HSE06@PBE gives tetragonal indium aluminum phosphide (InAlP2) (#115) (on the lattice of GaAlP2) a computed lowest direct bandgap of 2.448 eV. In the lab, In0.5Al0.5P (zincblende random alloy, F-43m) shows a smallest direct gap of 2.6 eV (film, low-temperature optical absorption). GW (G0W0 from PBE) gives In2PAs (P3m1) a computed lowest direct bandgap of 0.583 eV. HSE06@PBE gives wurtzite AlN (P63mc) (+2% biaxial strain in the (0001) plane) a computed lowest direct bandgap of 5.087 eV. Experiment gives unstrained AlN (P63mc) a band gap of 6.1 eV (direct). LDA gives rhombohedral GaBAsSb (#160) (+2.4% biaxial strain in the (0001) plane) a computed lowest direct bandgap of 0.616 eV. HSE06@PBE predicts that β-sodium azide (-0.8% biaxial strain in the (0001) plane) has a computed lowest direct bandgap of 5.733 eV. SCAN gives rhombohedral CaSiO3 (calcium metasilicate) (#167) (on the lattice of CaCO3) a computed lowest direct bandgap of 4.756 eV. mBJ gives zinc-blende ZnS (F-43m) (+1% biaxial strain in the (001) plane) a computed lowest direct bandgap of 3.710 eV. As measured, unstrained ZnS (zincblende, F-43m) has a band gap of 3.54 eV (300 K, direct). GFN1-xTB (tight binding) gives 2H-silicon carbide (+2.4% uniaxial strain along [0001]) a computed lowest direct bandgap of 4.049 eV. As measured, unstrained SiC (cubic, F-43m) has a smallest direct gap of 6.0 eV (300 K).